Relaxed structures from a DFT study of AlP (F-43m) with Si on 3.12% of the P sites (7.6×10²⁰ cm⁻³); periodic array of neutral dopants, at the undoped r2SCAN lattice

They can include metastable forms, forms that only their symmetry keeps from distorting, and reference structures, such as a clean host or a free molecule. Many lattices were held, and may come from another functional.

A doped cell (32 Al, 31 P and 1 Si atoms, net moment 0.9 μB), relaxed in r2SCAN on the undoped crystal's lattice:
64
Lattice="10.9567 0 0 0 10.9567 0 0 0 10.9567" pbc="T T T"
Al 0.001 0.001 0
Al 2.738 2.738 0
Al 8.211 2.742 0.007
Al 5.478 5.478 0
Al 10.954 5.485 0.007
Al 2.742 8.211 0.007
Al 8.218 8.218 0
Al 5.485 10.954 0.007
P 1.37 1.37 1.37
P 6.848 1.37 1.37
P 4.11 4.11 1.369
P 9.586 4.11 1.37
P 1.37 6.848 1.37
P 6.848 6.848 1.37
P 4.11 9.586 1.37
P 9.586 9.586 1.369
Al 2.738 0.001 2.739
Al 0.001 2.738 2.739
Al 5.485 2.742 2.732
Al 2.742 5.485 2.732
Al 8.218 5.478 2.74
Al 5.478 8.218 2.74
Al 10.954 8.211 2.732
Al 8.211 10.954 2.732
P 4.125 1.368 4.092
P 9.571 1.371 4.092
P 1.368 4.125 4.092
P 6.848 4.11 4.108
P 4.11 6.848 4.108
P 9.586 6.848 4.108
P 1.371 9.571 4.092
P 6.848 9.586 4.108
Al 2.768 2.768 5.449
Al 10.928 10.928 5.449
Al 5.478 0.001 5.479
Al 8.217 2.738 5.479
Al 0.001 5.478 5.479
Al 5.485 5.485 5.475
Al 2.738 8.217 5.479
Al 8.211 8.211 5.475
Si 1.37 1.37 6.848
P 6.848 1.37 6.848
P 4.125 4.125 6.849
P 9.571 4.125 6.846
P 1.37 6.848 6.848
P 6.848 6.848 6.848
P 4.125 9.571 6.846
P 9.571 9.571 6.849
Al 8.217 0.001 8.217
Al 5.478 2.738 8.217
Al 10.928 2.768 8.247
Al 2.738 5.478 8.217
Al 8.211 5.485 8.221
Al 0.001 8.217 8.217
Al 5.485 8.211 8.221
Al 2.768 10.928 8.247
P 4.125 1.371 9.603
P 9.571 1.368 9.603
P 1.371 4.125 9.603
P 6.848 4.11 9.588
P 4.11 6.848 9.588
P 9.586 6.848 9.588
P 1.368 9.571 9.603
P 6.848 9.586 9.588

A doped cell (32 Al, 31 P and 1 Si atoms, net moment 1 μB), relaxed in r2SCAN on the undoped crystal's lattice:
64
Lattice="10.9567 0 0 0 10.9567 0 0 0 10.9567" pbc="T T T"
Al 8.214 2.743 0.003
Al 5.476 5.475 0.006
Al 10.952 5.496 0.008
Al 2.744 8.21 0.007
Al 5.496 10.953 0.008
P 1.37 1.37 1.365
P 6.844 1.372 1.373
P 4.105 4.103 1.377
P 9.582 4.117 1.368
P 1.37 6.843 1.374
P 6.847 6.848 1.369
P 4.117 9.583 1.368
P 9.59 9.591 1.359
Al 5.477 2.737 2.742
Al 10.943 2.731 2.725
Al 2.74 5.479 2.739
Al 8.21 5.476 2.741
Al 5.476 8.211 2.742
Al 10.952 8.209 2.722
Al 2.732 10.943 2.727
Al 8.208 10.953 2.723
P 4.105 1.347 4.112
P 9.558 1.37 4.076
P 1.343 4.114 4.104
P 6.842 4.103 4.114
P 4.105 6.841 4.115
P 9.582 6.85 4.1
P 1.371 9.557 4.076
P 6.848 9.583 4.103
Al 2.78 2.794 5.423
Al 10.945 10.942 5.4
Al 8.222 2.738 5.48
Al 5.477 5.475 5.48
Al 10.943 5.493 5.487
Al 2.739 8.222 5.48
Al 8.214 8.214 5.474
Al 5.488 10.944 5.488
P 6.852 1.37 6.847
P 9.558 4.141 6.848
P 6.844 6.845 6.846
P 1.37 6.853 6.848
P 4.14 9.557 6.85
P 9.587 9.587 6.834
Si 1.322 1.315 6.903
P 4.105 4.106 6.871
Al 8.232 0.007 8.211
Al 5.488 2.729 8.231
Al 10.945 2.818 8.232
Al 2.732 5.491 8.231
Al 8.208 5.495 8.221
Al 0.006 8.231 8.212
Al 5.496 8.21 8.222
Al 2.809 10.936 8.239
P 4.14 1.368 9.617
P 9.587 1.383 9.588
P 1.371 4.142 9.617
P 6.848 4.115 9.591
P 4.117 6.85 9.591
P 9.59 6.859 9.583
P 1.382 9.579 9.595
P 6.862 9.591 9.584
Al 0.006 0.005 10.943
Al 2.739 2.738 10.953
Al 8.221 8.219 10.955
